First-principles data

Within Boltzmann equation in PBEsol, GaSc3S6 (R3) (temperature: 300) is found to have a mean lattice thermal conductivity at 300 K by the Boltzmann equation in PBEsol of 1.73 W/(m K), a lattice thermal conductivity in its worst direction at 300 K by the Boltzmann equation in PBEsol of 1.62 W/(m K), a ratio of the best direction's lattice thermal conductivity to the worst's at 300 K by the Boltzmann equation in PBEsol of 1.20, a mean width of the phonons, as a share of their frequency, at 300 K by the Boltzmann equation in PBEsol of 4.17 % and a share of the lattice thermal conductivity that is tunnelling between modes at 300 K by the Boltzmann equation in PBEsol of 24.38 %.

Within Boltzmann equation in PBEsol, double perovskite MgLa2GeO6 (temperature: 300) is found to have a mean lattice thermal conductivity at 300 K by the Boltzmann equation in PBEsol of 2.04 W/(m K), a lattice thermal conductivity in its worst direction at 300 K by the Boltzmann equation in PBEsol of 1.80 W/(m K), a ratio of the best direction's lattice thermal conductivity to the worst's at 300 K by the Boltzmann equation in PBEsol of 1.40, a mean width of the phonons, as a share of their frequency, at 300 K by the Boltzmann equation in PBEsol of 3.96 % and a share of the lattice thermal conductivity that is tunnelling between modes at 300 K by the Boltzmann equation in PBEsol of 20.60 %.

MgGeAs2 (I-42d) (temperature: 300) was studied in Boltzmann equation in PBEsol, where its mean lattice thermal conductivity at 300 K by the Boltzmann equation in PBEsol equals 8.99 W/(m K), its lattice thermal conductivity in its worst direction at 300 K by the Boltzmann equation in PBEsol equals 8.74 W/(m K), its ratio of the best direction's lattice thermal conductivity to the worst's at 300 K by the Boltzmann equation in PBEsol equals 1.09, its mean width of the phonons, as a share of their frequency, at 300 K by the Boltzmann equation in PBEsol equals 0.89 % and its share of the lattice thermal conductivity that is tunnelling between modes at 300 K by the Boltzmann equation in PBEsol equals 1.58 %.

Within Boltzmann equation in PBEsol, AlSc3O6 (Cmc2_1) (temperature: 300) is found to have a mean lattice thermal conductivity at 300 K by the Boltzmann equation in PBEsol of 4.56 W/(m K), a lattice thermal conductivity in its worst direction at 300 K by the Boltzmann equation in PBEsol of 3.44 W/(m K), a ratio of the best direction's lattice thermal conductivity to the worst's at 300 K by the Boltzmann equation in PBEsol of 1.63, a mean width of the phonons, as a share of their frequency, at 300 K by the Boltzmann equation in PBEsol of 2.37 % and a share of the lattice thermal conductivity that is tunnelling between modes at 300 K by the Boltzmann equation in PBEsol of 17.01 %.

SnZnMg30O32 (P4/mmm) (temperature: 300) was studied in Boltzmann equation in PBEsol, where its mean lattice thermal conductivity at 300 K by the Boltzmann equation in PBEsol equals 10.83 W/(m K), its lattice thermal conductivity in its worst direction at 300 K by the Boltzmann equation in PBEsol equals 10.51 W/(m K), its ratio of the best direction's lattice thermal conductivity to the worst's at 300 K by the Boltzmann equation in PBEsol equals 1.09 and its mean width of the phonons, as a share of their frequency, at 300 K by the Boltzmann equation in PBEsol equals 1.39 %.

SnMgP2 (I-42d) (temperature: 300) was studied in Boltzmann equation in PBEsol, where its mean lattice thermal conductivity at 300 K by the Boltzmann equation in PBEsol equals 14.60 W/(m K), its lattice thermal conductivity in its worst direction at 300 K by the Boltzmann equation in PBEsol equals 14.05 W/(m K), its ratio of the best direction's lattice thermal conductivity to the worst's at 300 K by the Boltzmann equation in PBEsol equals 1.12, its mean width of the phonons, as a share of their frequency, at 300 K by the Boltzmann equation in PBEsol equals 0.93 % and its share of the lattice thermal conductivity that is tunnelling between modes at 300 K by the Boltzmann equation in PBEsol equals 0.91 %.

TiBiO4 (P-1) (temperature: 300) was studied in Boltzmann equation in PBEsol, where its mean lattice thermal conductivity at 300 K by the Boltzmann equation in PBEsol equals 2.82 W/(m K), its lattice thermal conductivity in its worst direction at 300 K by the Boltzmann equation in PBEsol equals 2.54 W/(m K), its ratio of the best direction's lattice thermal conductivity to the worst's at 300 K by the Boltzmann equation in PBEsol equals 1.22, its mean width of the phonons, as a share of their frequency, at 300 K by the Boltzmann equation in PBEsol equals 2.99 % and its share of the lattice thermal conductivity that is tunnelling between modes at 300 K by the Boltzmann equation in PBEsol equals 19.66 %.

Within Boltzmann equation in PBEsol, CrSc3O6 (R-3) (temperature: 300, grain: 20) (remark: without scattering by spins) is found to have a mean lattice thermal conductivity at 300 K by the Boltzmann equation in PBEsol of 17.03 W/(m K), a lattice thermal conductivity in its worst direction at 300 K by the Boltzmann equation in PBEsol of 15.70 W/(m K), a ratio of the best direction's lattice thermal conductivity to the worst's at 300 K by the Boltzmann equation in PBEsol of 1.13 and a mean lattice thermal conductivity in grains of 20 nm at 300 K by the Boltzmann equation in PBEsol of 5.76 W/(m K).

Ga2BaSiS6 (P1) (temperature: 300, grain: 20) was studied in Boltzmann equation in PBEsol, where its mean lattice thermal conductivity at 300 K by the Boltzmann equation in PBEsol equals 1.00 W/(m K), its lattice thermal conductivity in its worst direction at 300 K by the Boltzmann equation in PBEsol equals 0.91 W/(m K), its ratio of the best direction's lattice thermal conductivity to the worst's at 300 K by the Boltzmann equation in PBEsol equals 1.22, its mean width of the phonons, as a share of their frequency, at 300 K by the Boltzmann equation in PBEsol equals 2.59 %, its share of the lattice thermal conductivity that is tunnelling between modes at 300 K by the Boltzmann equation in PBEsol equals 11.58 % and its mean lattice thermal conductivity in grains of 20 nm at 300 K by the Boltzmann equation in PBEsol equals 0.592 W/(m K).

Within Boltzmann equation in PBEsol, ordered Mg0.75Zn0.25Se (P-43m) (temperature: 300) is found to have a mean lattice thermal conductivity at 300 K by the Boltzmann equation in PBEsol of 12.44 W/(m K), a lattice thermal conductivity in its worst direction at 300 K by the Boltzmann equation in PBEsol of 12.44 W/(m K), a ratio of the best direction's lattice thermal conductivity to the worst's at 300 K by the Boltzmann equation in PBEsol of 1.00, a mean width of the phonons, as a share of their frequency, at 300 K by the Boltzmann equation in PBEsol of 0.91 % and a share of the lattice thermal conductivity that is tunnelling between modes at 300 K by the Boltzmann equation in PBEsol of 1.24 %.

scheelite-type MoSrO4 (I4_1/a) (temperature: 300, grain: 20) was studied in Boltzmann equation in PBEsol, where its mean lattice thermal conductivity at 300 K by the Boltzmann equation in PBEsol equals 3.07 W/(m K), its lattice thermal conductivity in its worst direction at 300 K by the Boltzmann equation in PBEsol equals 2.82 W/(m K), its ratio of the best direction's lattice thermal conductivity to the worst's at 300 K by the Boltzmann equation in PBEsol equals 1.13, its mean width of the phonons, as a share of their frequency, at 300 K by the Boltzmann equation in PBEsol equals 2.52 %, its share of the lattice thermal conductivity that is tunnelling between modes at 300 K by the Boltzmann equation in PBEsol equals 9.38 % and its mean lattice thermal conductivity in grains of 20 nm at 300 K by the Boltzmann equation in PBEsol equals 1.85 W/(m K). Experimentally, MoSrO4 (I41/a) has a thermal conductivity of 4.16 W/(m K) (along c, 295 K, quoted from Flournoy and Brixner 1965).

Within Boltzmann equation in PBEsol, UCaSr2O6 (P2_1/c) (temperature: 300) is found to have a mean lattice thermal conductivity at 300 K by the Boltzmann equation in PBEsol of 2.66 W/(m K), a lattice thermal conductivity in its worst direction at 300 K by the Boltzmann equation in PBEsol of 2.47 W/(m K), a ratio of the best direction's lattice thermal conductivity to the worst's at 300 K by the Boltzmann equation in PBEsol of 1.18, a mean width of the phonons, as a share of their frequency, at 300 K by the Boltzmann equation in PBEsol of 3.91 % and a share of the lattice thermal conductivity that is tunnelling between modes at 300 K by the Boltzmann equation in PBEsol of 14.46 %.

MgHgTeSe (R3m) (temperature: 300) was studied in Boltzmann equation in PBEsol, where its mean lattice thermal conductivity at 300 K by the Boltzmann equation in PBEsol equals 2.18 W/(m K), its lattice thermal conductivity in its worst direction at 300 K by the Boltzmann equation in PBEsol equals 1.37 W/(m K), its ratio of the best direction's lattice thermal conductivity to the worst's at 300 K by the Boltzmann equation in PBEsol equals 1.89, its mean width of the phonons, as a share of their frequency, at 300 K by the Boltzmann equation in PBEsol equals 5.09 % and its share of the lattice thermal conductivity that is tunnelling between modes at 300 K by the Boltzmann equation in PBEsol equals 3.49 %.

Al2MgGeN4 (I-42m) (temperature: 300) was studied in Boltzmann equation in PBEsol, where its mean lattice thermal conductivity at 300 K by the Boltzmann equation in PBEsol equals 83.49 W/(m K), its lattice thermal conductivity in its worst direction at 300 K by the Boltzmann equation in PBEsol equals 81.35 W/(m K), its ratio of the best direction's lattice thermal conductivity to the worst's at 300 K by the Boltzmann equation in PBEsol equals 1.04, its mean width of the phonons, as a share of their frequency, at 300 K by the Boltzmann equation in PBEsol equals 0.27 % and its share of the lattice thermal conductivity that is tunnelling between modes at 300 K by the Boltzmann equation in PBEsol equals 0.32 %.

ordered Hg0.75Cd0.25Te (P-43m) (temperature: 300) was studied in Boltzmann equation in PBEsol (remark: without scattering by electrons), where its mean lattice thermal conductivity at 300 K by the Boltzmann equation in PBEsol equals 1.29 W/(m K), its lattice thermal conductivity in its worst direction at 300 K by the Boltzmann equation in PBEsol equals 1.29 W/(m K) and its ratio of the best direction's lattice thermal conductivity to the worst's at 300 K by the Boltzmann equation in PBEsol equals 1.00.

GaBe2CuTe4 (I-42m) (temperature: 300) was studied in Boltzmann equation in PBEsol, where its mean lattice thermal conductivity at 300 K by the Boltzmann equation in PBEsol equals 21.37 W/(m K), its lattice thermal conductivity in its worst direction at 300 K by the Boltzmann equation in PBEsol equals 18.87 W/(m K), its ratio of the best direction's lattice thermal conductivity to the worst's at 300 K by the Boltzmann equation in PBEsol equals 1.20, its mean width of the phonons, as a share of their frequency, at 300 K by the Boltzmann equation in PBEsol equals 0.66 % and its share of the lattice thermal conductivity that is tunnelling between modes at 300 K by the Boltzmann equation in PBEsol equals 0.44 %.